1. orthorhombic YVO3: r2SCAN+U cell volume per atom 11.2 Å³/atom [experiment: volume 11.14 Å³/atom (diffraction)]
2. Sr4Mn3O10 [Cmce]: r2SCAN+U elastic shear modulus 61 GPa, elastic modulus (E) 156 GPa
3. Ba7SrTi8O24 [I4mm], Ga on Ti's site: r2SCAN, against HSE06's band edges donor level below the CBM 3.17 eV, acceptor charge transition level referenced to the VBM 0.35 eV, depth of the defect's deepest level from the nearer band edge 0.35 eV
4. wolframite InTaO4: r²SCAN cell volume per atom 12.1 Å³/atom [experiment: volume 11.98 Å³/atom (diffraction)]
5. TbNb6Sn6 [P6/mmm]: r²SCAN elastic shear modulus 82 GPa, elastic modulus (E) 201 GPa
6. ZrTa3C [Pnma]: r²SCAN calculated band gap 0.00 eV
7. (31-1) Ba2NpNbO6 surface [C2/m]: r²SCAN surface energy σ 0.88 J m⁻²
8. hexagonal antiperovskite Ba3BiN: HSE calculated band gap 1.41 eV
9. MgZnO2 [I-42d]: r2SCAN+rVV10 volumetric mass density 4.31 g/cm^3, energy above the lowest-energy combination of other phases 80 meV per atom, cohesive energy per atom 4.56 eV/atom
10. Y6Al3O [Cmc21]: r2SCAN+rVV10 (remark: the magnetic order is undecided) total magnetic moment per atom 0.07 μ_B/atom
11. RbZnScS3 [Cmcm]: r2SCAN+rVV10 heat of formation -1.68 eV/atom
12. La4CoIn [C2/m]: r2SCAN+rVV10 cell volume per atom 29.4 Å³/atom
13. (110) Be2GeSiN4 surface [Pc]: r2SCAN+rVV10 (remark: may be polar) surface energy σ 2.55 J m⁻²
14. monoclinic perovskite BiScO3: HSE calculated minimum vertical gap between the valence and conduction bands 4.03 eV, calculated E_gap with SO coupling 3.59 eV
15. Tb2CuGe4O12 [P-1]: r²SCAN cell volume per atom 13.3 Å³/atom [experiment: volume 13.33 Å³/atom (diffraction)]
16. (01-1) Ga7Ru(BF4)8 surface [P1]: r²SCAN surface energy σ 0.10 J m⁻²
17. BiGa17O18(AsO4)6 [P1]: r2SCANh calculated band gap 3.09 eV
18. CsHgScTe3 [Cmcm]: r²SCAN total magnetic moment per atom 0.00 μ_B/atom
19. Y2AlTe [Cmcm], neutral vacancy on the aluminum sublattice (V_Al): r²SCAN change in total supercell magnetisation on introducing a vacancy 0.00 Bohr magnetons
20. Bi7Cd16GaSb8O48 [R3]: r2SCANh calculated E_gap with SO coupling 2.95 eV, volumetric mass density 7.83 g/cm^3
21. stannite Cu2HgSnTe4: r²SCAN total magnetic moment per atom 0.00 μ_B/atom
22. Sc5S7 [C2/m]: r²SCAN elongation of the equilibrium crystal shape 1.01, particle flatness (Wulff model) 1.233, proportion of the equilibrium particle surface occupied by the dominant facet type 42 %, weighted surface energy γ̄ (Wulff shape) 0.63 J m⁻², E_form (5 nm NP) -2.054 eV/atom, equilibrium crystal shape (ECS) sphericity Ψ 0.88
23. Cu4In3AlSe8 [P1]: r²SCAN total magnetic moment per atom 0.00 μ_B/atom
24. CsLuHgTe3 [Cmcm]: r2SCAN+rVV10 K0 24 GPa
25. C2H2N6 [P21/c]: r2SCAN+rVV10 lattice energy 148.1 kJ mol⁻¹
26. FeRh4Si2 [Pnma]: r²SCAN volumetric mass density 9.49 g/cm^3, energy above the lowest-energy combination of other phases 99 meV per atom, cohesive energy per atom 5.69 eV/atom, electronic density of states at the Fermi level N(EF) 0.52 per eV per atom
27. Li15Pb4 [I-43d], (110) surface: r²SCAN surface energy σ 0.53 J m⁻²
28. FeCo4Al [P3m1]: r²SCAN (remark: 73% if the elements aren't told apart) proportion of the equilibrium particle surface occupied by the dominant facet type 41 %
29. PbPtTe [P213]: r2SCAN+rVV10 E_surf for the lowest-energy termination of the most easily formed face 0.76 J m⁻²
30. SrMg3SiN4 [I41/a], neutral vacancy on the nitrogen sublattice (V_N): r²SCAN change in total supercell magnetisation on introducing a vacancy 1 Bohr magnetons
31. γ-In2Se3: r2SCAN+rVV10 total magnetic moment per atom 0.00 μ_B/atom
32. K2Cu2ZrTe4 [Fmm2], (100) surface: r2SCAN+rVV10 surface energy σ 0.22 J m⁻²